When C₁₆H₁₀ZnN₄O₂ [P1̄, #2] is calculated with LDA, the theoretical band gap is 2.48 eV.
We ran HSE06+D3 on C₁₈H₁₀Cl₂O₂S₂ [P1̄, #2] (at a pressure of 3 GPa) and found that its theoretical band gap is 1.89 eV. As measured, C18H10Cl2O2S2 (P-1) at ambient pressure has an optical gap of 2.08 eV (295 K, optical spectroscopy).
When CaPdS₂O [Cmcm, #63] is calculated with PBEsol+DMFT, the theoretical band gap is 0.00 eV.
When PdNiAuIn [Pmmm, #47] is calculated with r2SCAN, the theoretical band gap is 0.00 eV.
When Nb₅Ga₆ [Cmmm, #65] is calculated with PBEsol, the theoretical band gap is 0.00 eV.
We ran HSE06 on Cu₂HgSnSTe₃ [Cm, #8] (remark: doubtful) and found that its theoretical band gap is 0.39 eV.
When PbCdSe₂ [P4/mmm, #123] is calculated with MS2, the theoretical band gap is 0.00 eV.
We ran HSE06 on Cr₅NiSe₈ [P2/m, #10] (remark: doubtful) and found that its theoretical band gap is 0.00 eV.
When Fe2Pt2Ni5 [C2/m] is calculated with r²SCAN-L, the theoretical band gap is 0.00 eV.
We ran HSE06+D3(BJ) on ScSb₅Te₉ [P3m1, #156] and found that its theoretical band gap is 0.57 eV.
When ZrPt2Si2 [I4/mmm] (on the lattice of ZrNi2Si2) is calculated with HSE06, the theoretical band gap is 0.00 eV.
We ran M06 on K2In2S3Te [C2] and found that its theoretical band gap is 3.24 eV.